Crystal & Symmetry & Method & Remark & Result & measured \\
\hline
SrIr$_{4}$Ga$_{6}$ & P$\bar{6}$m2, no. 187 & r²SCAN & - & DOS at E$_{F}$ 0.31 per eV per atom & - \\
SnSeS & P6$_{3}$mc, no. 186 & HSE06 & - & calculated smallest valence-to-conduction band separation at the same k-point 1.80 eV; calculated E$_{gap}$ with SO coupling 1.32 eV; calculated smallest direct gap including spin–orbit coupling (SOC) 1.78 eV & SnSeS (alloy, P-3m1): band gap = 1.59 eV (nanostructure, diffuse reflectance) \\
Ti2FeIn & P4/mmm & r²SCAN & - & real part of the dielectric constant at a wavelength of 633 nm 4.0; imaginary part of the relative permittivity at 633 nm 22 & - \\
PtCuAg2 & P4mm & r²SCAN & - & L* value 84; a* -1; CIE b* 5; metric chroma C*$_{ab}$ 6 & - \\
RbThTcN$_{4}$ & P2$_{1}$/m, no. 11 & r²SCAN & - & conduction-band effective mass 1.70 m₀ & - \\
HgIn$_{2}$SnBr$_{4}$ & C2/m, no. 12 & r²SCAN+rVV10 & - & tin 5s band centre (filled states only, valence band top at zero) -5.82 eV; Sn 5p orbital occupancy per atom 1.5; Br 4p orbital occupancy per atom 5.3; bromine 4p band centre (filled states only, valence band top at zero) -3.27 eV & - \\
Ba$_{3}$Te$_{2}$S & Immm, no. 71 & r²SCAN+rVV10 & - & conduction-band effective mass 0.43 m₀ & - \\
ScPdPt & Cmcm, no. 63 & r²SCAN & - & zz component of the Sc electric-field-gradient tensor in its principal axis system -2.05 ×10²¹ V/m²; (V$_{xx}$ − V$_{yy}$)/V$_{zz}$ at the Sc site 0.37; unsigned quadrupole coupling constant (QCC) of Sc 10.9 MHz; highest Sc NQR frequency 2.30 MHz; zz component of the Pd electric-field-gradient tensor in its principal axis system 7.10 ×10²¹ V/m²; (V$_{xx}$ − V$_{yy}$)/V$_{zz}$ at the Pd site 0.54 & - \\
RbNaSnF$_{6}$ & P$\bar{3}$1c, no. 163 & r²SCAN & - & F 2p orbital occupancy per atom 5.7; fluorine 2p band centre (filled states only, valence band top at zero) -0.83 eV & - \\
Sr6Ga3O & Cmc21 & r²SCAN & - & Ga 4s orbital occupancy per atom 1.6; mean energy of the filled gallium 4s states measured from the Fermi level -5.70 eV; Ga 4p orbital occupancy per atom 3.1; mean energy of the filled gallium 4p states measured from the Fermi level -1.04 eV; O 2p orbital occupancy per atom 5.4; mean energy of the filled oxygen 2p states measured from the Fermi level -3.94 eV & - \\
YCd$_{3}$ & Fm$\bar{3}$m, no. 225 & r²SCAN & - & elastic stiffness constant C$_{11}$ 83.5 GPa; elastic stiffness constant C$_{12}$ 56.7 GPa; elastic stiffness constant C$_{44}$ 40.7 GPa & - \\
Ba$_{2}$AuSn & P2$_{1}$/m, no. 11 & r²SCAN & - & ε$_{2}$ at 0.5 eV excluding the intraband (Drude) term 7.7; ε$_{2}$ at 0.75 eV excluding the intraband (Drude) term 13; ε$_{2}$ at 1 eV excluding the intraband (Drude) term 17; ε$_{2}$ at 1.25 eV excluding the intraband (Drude) term 20; ε$_{2}$ at 1.5 eV excluding the intraband (Drude) term 17; ε$_{2}$ at 2 eV excluding the intraband (Drude) term 10 & - \\
BaZnSi$_{3}$O$_{8}$ & P$\bar{1}$, no. 2 & r²SCAN with spin–orbit coupling & - & spin splitting of the valence band 0.00 meV; valence-band linear Rashba/Dresselhaus spin-splitting coefficient 0.00 eV Å; conduction-band spin splitting 0.00 meV; coefficient α of the linear-in-k spin splitting in the conduction band 0.00 eV Å & - \\
Ti$_{7}$Sn$_{4}$ & R$\bar{3}$m, no. 166 & r²SCAN & - & formation energy per atom -0.36 eV per atom & - \\
Nd$_{2}$BiO$_{2}$ & I4/mmm, no. 139 & r²SCAN & metallic, and in good metals electrons carry most of the heat & bulk-to-shear modulus ratio 2.08; v$_{l}$ 3.81 km s⁻¹; transverse wave speed c$_{T}$ 2.06 km s⁻¹; mean sound speed 2.30 km s⁻¹; θ$_{D}$ 243 K; minimum lattice thermal conductivity 0.55 W/(m K) & - \\
FeNi$_{15}$Zn$_{4}$ & P4/mmm, no. 123 & r²SCAN & - & (ρλ)_max (worst transport axis) 15.8 ×10⁻¹⁶ Ω m²; transport spin polarization P$_{t}$ 49 % & - \\